Computed values

gallium selenide (GaSe) (C2/m) by r2SCAN+rVV10 → volume 24.9 Å³/atom [experimental value: GaSe (P63/mmc): volume 24.13 Å³/atom (diffraction)]
Sr2SnO2SeS (Cm) by GGA-PBEsol → volume 20.3 Å³/atom
lithium zinc arsenide (LiZnAs) (P63mc) by GGA-PBEsol → volume 16.3 Å³/atom
CaMgBiCl (R-3m) by PET-OMAD-S+D3(BJ) (machine-learned potential) → volume 26.2 Å³/atom
CaMg3AsSe2Cl (Immm) by r²SCAN → volume 22.3 Å³/atom
Cs3RbAuI2Cl (Pm) by GGA-PBEsol → volume 47.4 Å³/atom
carbon (C) (Fd-3m), biaxial ε∥ = +2.4%, (110) plane by MS0 → volume 5.9 Å³/atom [experimental value: unstrained C (Fd-3m): volume 5.67 Å³/atom (303 K, diffraction)]
SrCuBiS3 (Cmcm) by HSE → volume 22.7 Å³/atom
CsRbH2Te2 (Pm) by r2SCAN+SOC → volume 37.9 Å³/atom
Pt2SSe2Te (P3m1) by vdW-DF3-opt2 → volume 20.9 Å³/atom
Pd2Cu2InSn (I4mm), biaxial ε∥ = +1.6%, (110) plane by GGA-PBEsol → volume 16.6 Å³/atom
Hf2ZnN (P63/mmc), 1.5 GPa by GGA-PBEsol → volume 15.1 Å³/atom
NaGaSeTe (I212121) by r²SCAN → volume 29.7 Å³/atom
Ca2Al2Se5 (Ima2) by GGA-PBEsol → volume 24.0 Å³/atom
In2GaAl2Sb5 (Imm2) by r²SCAN → volume 31.5 Å³/atom
Cu3Pt (R-3m) by HSE → volume 13.1 Å³/atom